DFT results

We ran DFT-r2SCAN on Hf3CoIrCuInSb2 in P3m1, No. 156 and found that its shear modulus is 78 GPa and its Young's modulus is 197 GPa.

We ran DFT-r2SCAN on NdCo4B in P6/mmm and found that its volume is 12.8 Å³/atom. In the lab, NdCo4B (P6/mmm) shows a volume of 12.84 Å³/atom (diffraction).